How well do first-principles methods describe Rh18Zn10SnB8 (P4/mbm)?

Volume
- measured: 12.20 Å³/atom (diffraction)
- calculated, r2SCAN: 12.32 Å³/atom